{"formula": "Cu4Zn", "sg": "I4/m", "xc": "RPBE", "N(E) within ~0.2 eV of EF [states/eV per atom]": 0.291}
{"formula": "trigonal Te (0001)", "sg": "P3_121, #152", "case": "6.0 Å slab", "xc": "PBE+SOC", "remark": "doubtful: the gap is so narrow that the bands may be crossed or inverted", "calculated direct band gap [eV]": 0.354, "measured": "bulk Te (P3121): band gap = 0.33 eV (0 K, direct)"}
{"formula": "t-BaSnF4", "case": "two-dimensional crystal, 2 layers thick", "xc": "PBE+D3(BJ)", "mean nearest-neighbour distance [angstrom]": 2.344, "vertical distance between the top and bottom atoms [angstrom]": 19.39, "mean spacing of neighbouring layers [angstrom]": 11.04}
{"formula": "α-Si3N4", "case": "S_N (site 2 of 4), 1 of 16 replaced", "xc": "DFT-PBE", "remark": "doubtful", "substitution energy [eV]": 5.7}
{"formula": "Ge2SiN4", "sg": "Imma", "case": "Ga substituting for Si, 1 in 4", "xc": "SevenNet-0 (machine-learned potential)", "substitution energy [eV]": 2.8}
{"formula": "orthorhombic YSc2In2N5", "sg": "Imm2, #44", "case": "C_N (site 1 of 5), 1 of 15 replaced", "xc": "r²SCAN+D3(BJ)-ATM", "remark": "doubtful: it includes the strain energy of another functional's geometry", "substitution energy [eV]": 3.8}
{"formula": "trigonal InAl2P3 (11-20)", "sg": "P3m1, #156", "case": "6.0 Å slab", "xc": "PBE0@PBE", "conduction band minimum below the vacuum level [eV]": 4.3}
{"formula": "trigonal Mg2CdZn3O6 (10-10)", "sg": "P31m, #157", "case": "14.9 Å slab", "xc": "DFT-PBEsol", "conduction band minimum below the vacuum level [eV]": 4.3}
{"formula": "hexagonal HfZrN2", "sg": "P-6m2, #187", "case": "Hf_Zr^{0}, supercell size: 36 atoms, reference: pure elements", "xc": "DFT-PBEsol", "formation energy [eV]": 0.0}
{"formula": "monoclinic Ga2AlNP2", "sg": "Cm, #8", "xc": "DFT-PBE", "cell parameter a [angstrom]": 12.13, "lattice parameter b [angstrom]": 3.671, "c-axis length [angstrom]": 5.128, "ρ [g/cc]": 3.880, "mean nearest-neighbour distance [angstrom]": 2.097, "interaxial angle β in the conventional cell [degrees]": 114.7}
{"formula": "Sc3InGa2N6", "sg": "Cm", "xc": "DFT-r2SCAN", "hole effective mass (harmonic mean over directions) [m₀]": 0.599}
{"formula": "Zr3N2", "sg": "R-3c", "case": "(0001) surface, 5.2 Å film", "xc": "DFT-r2SCAN", "work function [eV]": 4.6}
{"formula": "Hf4SeS7", "case": "two-dimensional crystal", "xc": "DFT-HSE06", "remark": "doubtful: it includes the strain energy of another functional's geometry", "ΔE_mix vs. isostructural 2D HfS2 and 2D HfSe2 [meV atom⁻¹]": 0.444}
{"formula": "BaSr2Co3O6", "sg": "C2", "xc": "DFT (LDA)", "remark": "doubtful", "N(E) within ~0.4 eV of EF [states/eV per atom]": 0.665, "spin polarization ratio near the Fermi energy [%]": -58.66}
{"formula": "zinc blende CdTe", "case": "Au_Cd, 1 of 16 replaced", "xc": "DFT-PBEsol", "cell parameter a [angstrom]": 6.466, "mean dopant–neighbour distance over the 4 closest atoms [angstrom]": 2.705, "ΔV_atom/V_atom [%]": -1.040}
{"formula": "chalcopyrite AgAlSe2", "xc": "DFT-PBEsol", "ρ [g/cc]": 5.048, "mean nearest-neighbour distance [angstrom]": 2.455, "cell parameter a [angstrom]": 5.908, "c-axis length [angstrom]": 11.04, "average distance from Al to its 4 nearest neighbors [angstrom]": 2.404, "measured": "density = 5.07 g/cm³ (chalcopyrite, X-ray), a = 5.968 Å"}
{"formula": "monoclinic Sc5AlN6 (100)", "sg": "C2/m, #12", "case": "13.4 Å slab", "xc": "DFT-PBE", "conduction band minimum below the vacuum level [eV]": 3.2}
{"formula": "monoclinic Hf3TaSe8", "sg": "C2/m, #12", "xc": "DFT (LDA)", "remark": "doubtful: it includes the strain energy of another functional's geometry", "E_form [eV per atom]": -1.2}
{"formula": "hexagonal Ga2SeS", "sg": "P6_3mc, #186", "xc": "GLLB-SC", "hole effective mass (harmonic mean over directions) [m₀]": 0.441}
{"formula": "wurtzite AlSb", "sg": "P63mc", "case": "(11-20) surface, 10.9 Å film", "xc": "HSE06@PBE", "calculated direct band gap [eV]": 1.981, "measured": "bulk AlSb (F-43m): smallest direct gap = 2.22 eV"}
{"formula": "orthorhombic CsRbPdBiAs", "sg": "Amm2, #38", "xc": "DFT (LDA)", "volume [Å³ per atom]": 33}
{"formula": "CaCo2P2", "sg": "I4/mmm", "case": "(100) surface, 7.7 Å film", "xc": "revPBE", "work function [eV]": 3.7}
{"formula": "tetragonal HfCoNiSi2", "sg": "I-4m2, #119", "case": "V_Hf^{0}, 25-atom supercell", "xc": "DFT-PBEsol", "N(E) within ~0.4 eV of EF [states/eV per atom]": 0.672}
{"formula": "orthorhombic RuB2 (100)", "sg": "Pmmn, #59", "case": "14.2 Å slab", "xc": "PET-OMat-S (machine-learned potential)", "surface formation energy [J/m^2]": 2.4}
{"formula": "orthorhombic In3AsSb2 (010)", "sg": "Imm2, #44", "case": "20.3 Å slab", "xc": "DFT-HSE06", "ionization energy [eV]": 4.9}
{"formula": "zinc blende SiGe (110)", "sg": "F-43m, #216", "case": "11.7-Å-thick slab passivated with hydrogen", "xc": "HSE06@PBE", "ionization energy [eV]": 4.8}
{"formula": "trigonal CdHgZnS3 (11-20)", "sg": "P3m1, #156", "case": "4.0 Å slab", "xc": "DFT-PBEsol", "mean nearest-neighbour distance [angstrom]": 2.352, "slab thickness between the outermost nuclei [angstrom]": 2.591, "shortest interatomic distance d_min [angstrom]": 2.243}
{"formula": "rhombohedral In2SeS", "sg": "R3m, #160", "case": "two-dimensional crystal, 2 layers thick", "xc": "DFT (LDA)", "remark": "doubtful", "conduction band minimum below the vacuum level [eV]": 5.2}
{"formula": "Zr3Se2S4", "case": "two-dimensional crystal", "xc": "DFT-PBEsol", "conduction band minimum below the vacuum level [eV]": 5.3}
{"formula": "monoclinic Si6ON7", "sg": "Pm, #6", "case": "intermediate defect pair", "xc": "DFT-r2SCAN", "calculated largest spacing between adjacent energy levels near the Fermi level [eV]": 2.490, "calculated gap between the highest occupied and lowest unoccupied levels [eV]": 2.490}
{"formula": "orthorhombic Ge2N2O (010)", "sg": "Cmc2_1, #36", "case": "11.6 Å slab", "xc": "PBE+D3(BJ)", "conduction band minimum below the vacuum level [eV]": 4.7}
{"formula": "sulvanite Cu3NbS4", "sg": "P-43m", "case": "neutral Nb-on-Cu antisite, 32-atom cell, from the pure elements", "xc": "DFT-PBE", "remark": "doubtful: it includes the strain energy of another functional's geometry", "formation energy [eV]": 1.1}